HSE06 predicts that CrRh2 (P63/mmc) (+1% biaxial strain in the (11-20) plane) has a density of states within about 0.2 eV of the Fermi level of 0.549 states/eV per atom, an energy relative to the unstrained cell of 4.509 meV/atom and a mean in-plane stress, positive in tension of 5.604 GPa.

LDA predicts that L12 Ni3Pt (Pm-3m) has a density of states within about 0.2 eV of the Fermi level of 1.774 states/eV per atom, a mean Fermi velocity of 2.397 10⁵ m/s, a spin polarisation near the Fermi level of -46.29 % and a largest spin moment on one atom of 0.531 μB.

r2SCAN gives ordered Zr0.5Ti0.5Si (P2_1/m) a density of states within about 0.2 eV of the Fermi level of 0.271 states/eV per atom.

r2SCAN gives HfIn (P21/m) a density of states within about 0.2 eV of the Fermi level of 0.741 states/eV per atom, a mean Fermi velocity of 4.237 10⁵ m/s, a Drude plasma energy (mean over directions) of 4.596 eV and a resistivity times mean free path, ρλ (mean over directions) of 11.84 10⁻¹⁶ Ω m².

r2SCAN+rVV10 predicts that C54 TiSi2 (Fddd) (-1.6% biaxial strain in the (100) plane) has a density of states within about 0.2 eV of the Fermi level of 0.327 states/eV per atom, an energy relative to the unstrained cell of 9.553 meV/atom and a mean in-plane stress, positive in tension of -6.813 GPa.

r2SCAN+SOC gives ordered Ta0.5Nb0.5W (P2/m) a density of states within about 0.2 eV of the Fermi level of 0.740 states/eV per atom and a mean Fermi velocity of 5.264 10⁵ m/s.

LDA gives ZrTiMoPd (F-43m) (on the lattice of ZrTiMoCu) a density of states within about 0.2 eV of the Fermi level of 0.507 states/eV per atom and a mean Fermi velocity of 3.961 10⁵ m/s.

r2SCAN gives HfTiCu (P4/mmm) (remark: doubtful: the average over energy may be far from the value at the Fermi level itself, and can even change the other way) a density of states within about 0.2 eV of the Fermi level of 0.503 states/eV per atom.

HSEsol gives NiSbTe (Pmn2_1) a density of states within about 0.2 eV of the Fermi level of 0.408 states/eV per atom.

r2SCAN gives the Co-Pt-Ni compound CoPtNi2 (P4/mmm) a density of states within about 0.2 eV of the Fermi level of 0.899 states/eV per atom, a mean Fermi velocity of 3.366 10⁵ m/s, a spin polarisation near the Fermi level of -68.78 % and a largest spin moment on one atom of 2.100 μB.

HSE06 gives ScBC (P63/mmc) a density of states within about 0.2 eV of the Fermi level of 0.090 states/eV per atom.

PBEsol+SOC predicts that the Zr-Ti-Pd compound ZrTiPd (P4/nmm) ((001) in-plane biaxial strain of +0.8%) has a density of states within about 0.2 eV of the Fermi level of 0.835 states/eV per atom.

vdW-DF3-opt2 predicts that LaTi2Ir3 (P4/mmm) (remark: doubtful) has a density of states within about 0.2 eV of the Fermi level of 0.442 states/eV per atom.

r2SCAN-L predicts that the lanthanum silicide La2Si3 (Imm2) has a density of states within about 0.2 eV of the Fermi level of 0.368 states/eV per atom.

r2SCAN+rVV10 gives HfAgNiCu (Pmmm) (on the lattice of HfRhNiCu) a density of states within about 0.2 eV of the Fermi level of 1.052 states/eV per atom, a mean Fermi velocity of 2.861 10⁵ m/s and a largest spin moment on one atom of 0.000 μB.

HISS+SOC gives the Ni-Au-Sn compound NiAuSn (I4/mmm) (-1.5% strain applied along the [100] axis) a density of states within about 0.2 eV of the Fermi level of 0.401 states/eV per atom.

HISS gives Au2Al (Fm-3m) a density of states within about 0.2 eV of the Fermi level of 0.282 states/eV per atom and a mean Fermi velocity of 15.69 10⁵ m/s.

PBEsol gives ordered Sr0.5Ba0.5 (Pm-3m) a density of states within about 0.2 eV of the Fermi level of 1.364 states/eV per atom, a mean Fermi velocity of 2.731 10⁵ m/s, a Drude plasma energy (mean over directions) of 2.513 eV and a resistivity times mean free path, ρλ (mean over directions) of 30.21 10⁻¹⁶ Ω m².

PBEsol gives GeSSc (P4/nmm) a density of states within about 0.2 eV of the Fermi level of 0.326 states/eV per atom, a shear modulus (Hill average) of 60.10 GPa, a Young's modulus (Hill average) of 148.8 GPa, an elastic constant C11 of 203.1 GPa, an elastic constant C12 of 64.67 GPa and an elastic constant C13 of 37.87 GPa.

r2SCAN predicts that the yttrium titanium nitride Y3TiN4 (Cmmm) has a density of states within about 0.2 eV of the Fermi level of 0.202 states/eV per atom.

r2SCAN+SOC predicts that bcc tantalum metal ((111) in-plane biaxial strain of -1%) has a density of states within about 0.2 eV of the Fermi level of 1.309 states/eV per atom, a mean Fermi velocity of 5.931 10⁵ m/s, a Drude plasma energy (mean over directions) of 8.775 eV, a Drude plasma energy (in the basal plane) of 8.779 eV, a Drude plasma energy (along c) of 8.768 eV and a resistivity times mean free path, ρλ (mean over directions) of 4.314 10⁻¹⁶ Ω m². When unstrained Ta (Im-3m) is measured, the plasma energy is 6.2 eV and the plasma energy is 7.2 eV (295 K, Drude fit).

PBEsol predicts that CHf2N2Zr (P3m1) has a density of states within about 0.2 eV of the Fermi level of 0.272 states/eV per atom, a shear modulus (Hill average) of 181.3 GPa, a Young's modulus (Hill average) of 442.1 GPa, an elastic constant C11 of 497.5 GPa, an elastic constant C12 of 134.4 GPa and an elastic constant C13 of 159.8 GPa.

PBEsol predicts that the Sr-Pt-Au compound SrPt2Au3 (P6/mmm) has a density of states within about 0.2 eV of the Fermi level of 0.447 states/eV per atom, a shear modulus (Hill average) of 49.66 GPa, a Young's modulus (Hill average) of 132.9 GPa, an elastic constant C11 of 178.3 GPa, an elastic constant C12 of 96.58 GPa and an elastic constant C13 of 114.1 GPa.

BLYP predicts that the W-Ru-Ag compound WRuAg2 (Cmcm) (with the lattice vectors of WRuIr2) has a density of states within about 0.2 eV of the Fermi level of 0.744 states/eV per atom.

r2SCAN predicts that WNb (R3) has a density of states within about 0.2 eV of the Fermi level of 0.837 states/eV per atom.

HSE06 predicts that the Ag-Cu compound Ag5Cu (Pmmm) has a density of states within about 0.2 eV of the Fermi level of 0.223 states/eV per atom.

LDA gives Cu2OSe (I-42d) a density of states within about 0.2 eV of the Fermi level of 0.864 states/eV per atom.

PBEsol gives MgAuZn2 (I4/mmm) a density of states within about 0.2 eV of the Fermi level of 0.206 states/eV per atom, a mean Fermi velocity of 10.54 10⁵ m/s, a shear modulus (Hill average) of 35.35 GPa, a Young's modulus (Hill average) of 94.50 GPa, an elastic constant C11 of 138.9 GPa and an elastic constant C12 of 77.29 GPa.

PBEsol predicts that Ta3Fe (P4/mmm) has a density of states within about 0.2 eV of the Fermi level of 0.656 states/eV per atom, a mean Fermi velocity of 4.952 10⁵ m/s, a spin polarisation near the Fermi level of 19.52 % and a largest spin moment on one atom of 0.825 μB.

MS0 predicts that ordered Ta0.5Nb0.5Mo3 (P4/mmm) ((100) in-plane biaxial strain of +2%) has a density of states within about 0.2 eV of the Fermi level of 0.503 states/eV per atom, an energy relative to the unstrained cell of 15.04 meV/atom and a mean in-plane stress, positive in tension of 7.606 GPa.

SCAN predicts that the platinum indium silicide Pt5InSi (P4/mmm) has a density of states within about 0.2 eV of the Fermi level of 0.408 states/eV per atom.

HSE12s+SOC predicts that C2Si2VW3 (P3m1) (with the lattice vectors of W3TiC2Si2) has a density of states within about 0.2 eV of the Fermi level of 0.445 states/eV per atom.